How well do first-principles methods describe (NH4)2Fe3(P2O7)2·2H2O (P21/c)?

### Volume
| source | value | notes |
|---|---|---|
| experiment | 9.66 Å³/atom | 173 K, diffraction |
| r²SCAN+U+rVV10 | 9.39 Å³/atom | calculated |